## Ba2AgCuAs2 (P-6m2)
MS1 results
theoretical band gap: 0.00 eV

## GeSi3C6 (Cm), at 10 GPa
r2SCAN+SOC results
volume: 9.4 Å³/atom

## HgMg3TeSe3 (Amm2)
LDA results
bulk modulus: 48 GPa

## V2AlZn5 (C222)
MACE-MPA-0 (machine-learned potential) results
formation energy: 0.04 eV/atom

## CaPdGa2Si (Imm2)
rSCAN results
density of states within about 0.2 eV of the Fermi level: 0.284 states/eV per atom

## hcp Ru (P63/mmc), -1% uniaxial strain along [1-100]
GFN1-xTB (tight binding) results
lowest optical phonon at the zone centre (negative if imaginary): 155.6 cm⁻¹

## TiNb2Mo (Fm-3m)
r²SCAN results
lattice constant a: 6.475 Å
density: 8.065 g/cm³
mean distance to the nearest neighbour: 2.804 Å

## Si (Ia-3)
r²SCAN results
remark: without LO-TO splitting
highest zone-center phonon: 457 cm-1
experimental value: Si (diamond, Fd-3m): highest zone-centre phonon 15.56 THz (Raman spectroscopy)

## Li3WO3F3 (R3)
PBEsol results
elastic constant C33: 125.6 GPa
elastic constant C44: 27.56 GPa
highest zone-centre vibration of the computed cell: 927.1 cm⁻¹
Poisson's ratio (Hill average): 0.270
longitudinal speed of sound in a polycrystal: 4.692 km/s
transverse speed of sound in a polycrystal: 2.634 km/s

## Ga2Al2P3Sb (R3m)
mBEEF results
theoretical band gap: 0.30 eV

## Pt2NiIn (P4/mmm)
r²SCAN results
density of states within about 0.2 eV of the Fermi level: 0.553 states/eV per atom
mean Fermi velocity: 3.927 10⁵ m/s
spin polarisation near the Fermi level: -55.85 %
largest spin moment on one atom: 0.703 μB

## Li3RhO4 (Cmmm), +2% biaxial strain in the (010) plane
r²SCAN results
volume: 9.0 Å³/atom

## scheelite SrWO4 (I41/a), -1.6% uniaxial strain along [110]
PBEsol results
remark: without LO-TO splitting
highest zone-center phonon: 917 cm-1
experimental value: unstrained SrWO4 (I41/a): highest zone-centre phonon 921 cm⁻¹ (room-temperature Raman scattering)

## La2CoNiSe6 (R-3)
r²SCAN results
volume: 21.6 Å³/atom

## Ir2InCd (P4/mmm)
r²SCAN results
remark: without LO-TO splitting
highest zone-center phonon: 196 cm-1

## MnNi3S4 (P-43m)
PBEsol results
density of states within about 0.2 eV of the Fermi level: 0.520 states/eV per atom
shear modulus (Hill average): 33.12 GPa
Young's modulus (Hill average): 86.78 GPa
elastic constant C11: 149.9 GPa
elastic constant C12: 39.37 GPa
elastic constant C44: 23.20 GPa

## Sr2LaNbO6 (R-3)
HSE06 results
theoretical smallest direct gap: 5.092 eV

## perovskite KZnF3 (Pm-3m)
PBEsol results
shear modulus (Hill average): 36.64 GPa
Young's modulus (Hill average): 95.54 GPa
elastic constant C11: 138.2 GPa
elastic constant C12: 52.66 GPa
elastic constant C44: 33.02 GPa
Poisson's ratio (Hill average): 0.304
experimental value: shear modulus 39.2 GPa (cubic perovskite, 295 K, Hill average of measured single-crystal elastic constants, ultrasonic pulse), C11 134.5 GPa, C12 52.7 GPa, C44 38.1 GPa, Poisson's ratio 0.289 (perovskite, 295 K, Hill average of measured single-crystal constants, ultrasonic pulse)

## rhombohedral KNbO3 (R3m)
PBEsol results
mean electronic relative permittivity: 5.524
long-wavelength refractive index (mean over directions): 2.350
birefringence (extraordinary less ordinary index): -0.090
experimental value: KNbO3 (Amm2): electronic permittivity 4.69, refractive index 2.21 (single crystal); KNbO3 (orthorhombic, Amm2): size of the birefringence 0.1323 (single crystal, at 1064 nm)

## half-Heusler TiPtGe (F-43m), +1.5% uniaxial strain along [110], other dimensions held
PBEsol results
remark: without LO-TO splitting
highest zone-center phonon: 242 cm-1

## Al6P2As3Sb (P3m1)
r2SCAN+D3(BJ) results
hole mass (harmonic mean over directions): 0.297 m_e

## ilmenite CdSnO3 (R-3), -1.2% biaxial strain in the (10-10) plane
HSE06 results
theoretical band gap: 2.83 eV
experimental value: unstrained CdSnO3 (ilmenite, R-3): band gap 3.07 eV

## orthorhombic perovskite LaGaO3, +4.5% shear deformation between [001] and [010]
HSE06+BSE results
refractive index at 589 nm with excitons: 2.171

## Al8P5Sb3 (Pm)
HSE06 results
theoretical band gap: 1.07 eV